{"formula": "Ti4CN3", "sg": "R-3m, no. 166", "case": "ε_biax = +1.5% in the (0001) plane", "xc": "LDA", "calculated energy gap [eV]": 0.00}
{"formula": "SnHfO4", "sg": "R-3m, no. 166", "case": "under an applied pressure of 2.5 GPa", "xc": "HSE06@PBE", "calculated energy gap [eV]": 3.92}
{"formula": "Al4TeSeS2", "sg": "P3m1, no. 156", "case": "with the lattice vectors of Ga4TeSeS2", "xc": "optB88-vdW", "calculated energy gap [eV]": 0.83}
{"formula": "ordered W0.5Mo0.5Ru3", "sg": "P-6m2, no. 187", "case": "uniaxial [1-100] strain of -0.75%", "xc": "PBE", "calculated energy gap [eV]": 0.00}
{"formula": "CdIrTh", "sg": "P-62m, no. 189", "xc": "PBEsol", "calculated energy gap [eV]": 0.00}
{"formula": "GaIn2AsSb2", "sg": "P3m1, no. 156", "xc": "optB86b-vdW", "calculated energy gap [eV]": 0.00}
{"formula": "InGa2SbBi2", "sg": "P3m1, no. 156", "case": "ε_biax = -0.75% in the (0001) plane", "xc": "vdW-DF-cx", "calculated energy gap [eV]": 0.00}
{"formula": "SbGa2AlN4", "sg": "P-42m", "xc": "SCAN", "calculated energy gap [eV]": 0.00}
{"formula": "ordered InP0.5Sb0.5", "sg": "R3m, no. 160", "case": "under an applied pressure of 2 GPa", "xc": "r2SCAN", "calculated energy gap [eV]": 0.00}
{"formula": "KSbS2", "sg": "C2/c", "case": "+2.25% shear strain between [001] and [010]", "xc": "HSE06@PBE", "calculated energy gap [eV]": 2.28, "observed": "unstrained KSbS2 (C2/c): band gap = 1.67 eV (polycrystal, 300 K, database entry flagged as not calculated)"}
{"formula": "Ba4As3", "sg": "I-43d, no. 220", "case": "uniaxial [001] strain of -3%", "xc": "PBE+D4", "calculated energy gap [eV]": 0.00}
{"formula": "AlSe", "sg": "C2/m, no. 12", "xc": "LDA", "calculated energy gap [eV]": 1.10}